DFT results

## Zn6S5Se (P3m1)
Stillinger-Weber (force field) results
volume: 20.3 Å³/atom

## Ti5RhAl10 (P4mm)
r2SCAN meta-GGA results
volume: 15.5 Å³/atom

## ordered ZnS0.5Se0.5 (P3m1), -0.75% axial strain in the [0001] direction
Stillinger-Weber (force field) results
volume: 21.4 Å³/atom

## B6N5P (Cm), +2% biaxial strain in the (010) plane
r2SCAN+D3(BJ)-ATM results
volume: 7.0 Å³/atom

## Na6PBi (P-6m2), (0001) in-plane biaxial strain of +2.25%
WC results
volume: 28.4 Å³/atom

## AlGaPAs (Pmc2_1), P = 0.5 GPa
GFN1-xTB (tight binding) results
volume: 22.1 Å³/atom

## rock-salt ScP (Fm-3m)
PW91 results
volume: 18.7 Å³/atom
observed: volume = 18.74 Å³/atom (diffraction)

## Li2TiO3 (Immm)
DFT (PBEsol) results
volume: 8.5 Å³/atom
observed: Li2TiO3 (C2/c): volume = 8.86 Å³/atom (diffraction)

## corundum-type Ti2O3, +1.5% axial strain in the [0001] direction
rVV10 results
volume: 10.7 Å³/atom
observed: unstrained Ti2O3 (R-3c): volume = 10.44 Å³/atom (diffraction)

## HfTi2IrSi4 (Pm), -1.2% biaxial strain in the (001) plane
MACE-MPA-0 (machine-learned potential) results
volume: 14.8 Å³/atom

## α-SnCN2H5I3 (Amm2), +3% axial strain in the [010] direction
DFT-LDA results
volume: 19.6 Å³/atom
observed: unstrained SnCN2H5I3 (Amm2): volume = 21.13 Å³/atom (340 K, diffraction)

## ordered Mg0.5Zn0.5Se (P3m1)
SevenNet-0 (machine-learned potential) results
volume: 25.3 Å³/atom

## ordered Ga1.5Al0.5O3 (Cm)
SevenNet-0 (machine-learned potential) results
volume: 10.7 Å³/atom

## GePbCSn (P3m1), (0001) in-plane biaxial strain of +3%
PET-OMat-S (machine-learned potential) results
volume: 25.8 Å³/atom

## In2AlAsSb2 (P3m1)
DFT (PBE) results
volume: 31.9 Å³/atom

## kesterite Cu2ZnSnS4
vdW-DF-cx results
volume: 19.9 Å³/atom
observed: volume = 20.02 Å³/atom (293 K, diffraction)

## Ti2MoN3 (Immm)
SevenNet-l3i5 (machine-learned potential) results
volume: 9.8 Å³/atom

## MnP-type PtGe (Pnma), +1.6% biaxial strain in the (001) plane
MACE-MPA-0 (machine-learned potential) results
volume: 17.0 Å³/atom
observed: unstrained PtGe (Pnma): volume = 16.14 Å³/atom (diffraction)

## NbWS2Se2 (Cm)
rev-vdW-DF2 results
volume: 20.0 Å³/atom

## ordered Ga0.875Al0.125P (P3m1)
DFT (PBEsol) results
volume: 20.1 Å³/atom

## NiCoAl2 (R3m)
EAM (force field) results
remark: doubtful: it relaxed to a cell whose proportions differ from the given one's by over 8%
volume: 13.7 Å³/atom

## TaW2N3 (P-6m2), (0001) in-plane biaxial strain of +1%
DFT-LDA results
volume: 10.3 Å³/atom

## matlockite-type BaFBr (P4/nmm), +1.2% axial strain in the [110] direction
PET-OMat-S (machine-learned potential) results
volume: 26.6 Å³/atom
observed: unstrained BaFBr (P4/nmm): volume = 25.20 Å³/atom (diffraction)

## TaNb5As2P4 (Imm2), -1% uniaxial strain along [001]
SevenNet-0 (machine-learned potential) results
volume: 16.7 Å³/atom

## TaMoGe2Si2 (Amm2)
MACE-MPA-0 (machine-learned potential) results
volume: 14.8 Å³/atom

## ordered Zr0.4Ti0.6 (R-3m)
EAM (force field) results
volume: 19.7 Å³/atom

## NbMoCN (P3m1), +1.5% axial strain in the [0001] direction
PET-MAD-S 1.6 (machine-learned potential) results
volume: 10.6 Å³/atom

## InAl7N8 (Cmmm)
PET-OMat-S+D3(BJ) (machine-learned potential) results
volume: 8.8 Å³/atom

## YGaAlN3 (P2_1)
SevenNet-l3i5 (machine-learned potential) results
volume: 13.2 Å³/atom

## Ga3AlAsSb3 (R3m), (0001) in-plane biaxial strain of +3%
DFT (PBEsol) results
volume: 28.4 Å³/atom

## V2S5 (I4/mmm), P = 1.5 GPa
DFT (PBE) results
volume: 28.4 Å³/atom

## TaMo (Pm-3m)
revTPSS results
volume: 16.5 Å³/atom